First-principles data

| formula | symmetry | case | functional | V/N [Å³/atom] | measured |
|---|---|---|---|---|---|
| Li2PdP2O7 | Imma | +1.5% uniaxial strain along [100] | PET-OMAD-S (machine-learned potential) | 13 | unstrained Li2PdP2O7 (Imma): volume 11.42 Å³/atom (diffraction) |
| Al$_{4}$Se$_{3}$S | P3m1, no. 156 | +0.5% [11$\bar{2}$0] uniaxial strain | PET-OMAD-S+D3(BJ) (machine-learned potential) | 23 | - |
| CoNi6Al | P4/mmm | - | EAM (force field) | 11 | - |
| Cd2Bi2O7 | C2/m | - | PET-MAD-S 1.6 (machine-learned potential) | 17 | - |
| Ba$_{3}$HfTi$_{2}$O$_{9}$ | Cmmm, no. 65 | -2% [100] uniaxial strain | PBE | 14 | - |
| YInGa$_{2}$N$_{4}$ | Cm, no. 8 | - | r2SCAN | 12 | - |
| AgInPCl | P-6m2 | - | PBE | 26 | - |
| CrTiVN$_{3}$ | P$\bar{3}$m1, no. 164 | - | PET-OMat-S (machine-learned potential) | 9 | - |
| Sr$_{2}$ZrPbO$_{6}$ | P4/mmm, no. 123 | - | LDA | 14 | - |
| AuAg$_{7}$ | Pmm2, no. 25 | - | MACE-MPA-0 (machine-learned potential) | 18 | - |
| FeNiO$_{2}$ | P4/mmm, no. 123 | (001)-plane biaxial strain: -0.75% | PBEsol | 9 | - |
| Se | P3$_{2}$21, no. 154 | - | rev-vdW-DF2 | 28 | Se (P21/c): volume 28.47 Å³/atom (173 K, diffraction) |
| Ag$_{2}$Sn | R$\bar{3}$m, no. 166 | - | PET-OMAD-S (machine-learned potential) | 19 | - |
| BiSbSe3 | R3m | - | vdW-DF-cx | 27 | - |
| NaNbO$_{3}$ | Amm2, no. 38 | - | PBEsol | 12 | NaNbO3 (Pbcm): volume 11.88 Å³/atom (diffraction) |
| Cr$_{2}$OSI$_{2}$ | Pmm2, no. 25 | - | rev-vdW-DF2 | 23 | - |
| Cd$_{3}$Mg$_{3}$S$_{5}$Te | P3m1, no. 156 | - | PBEsol | 25 | - |
| fluorite-type CoSi$_{2}$ | - | under 3 GPa | PBE | 13 | CoSi2 (Fm-3m) at ambient pressure: volume 12.87 Å³/atom (diffraction) |
| LaYAl$_{2}$O$_{6}$ | P4/mmm, no. 123 | under 5 GPa | PBE | 10 | - |
| Li$_{2}$NiIn | F$\bar{4}$3m, no. 216 | (111)-plane biaxial strain: +2.4% | PBEsol | 15 | - |
| CaPtGa | Pnma, no. 62 | - | PET-OMat-S (machine-learned potential) | 20 | volume 20.14 Å³/atom (diffraction) |
| LiPd$_{2}$Sn | Fm$\bar{3}$m, no. 225 | - | r2SCAN | 16 | volume 15.36 Å³/atom (diffraction) |
| Pb$_{6}$Sn$_{2}$Se$_{3}$Te$_{5}$ | Amm2, no. 38 | (001)-plane biaxial strain: -0.5% | PBEsol | 31 | - |
| Ba$_{2}$BiTaO$_{6}$ | P4/mmm, no. 123 | - | SevenNet-0 (machine-learned potential) | 16 | - |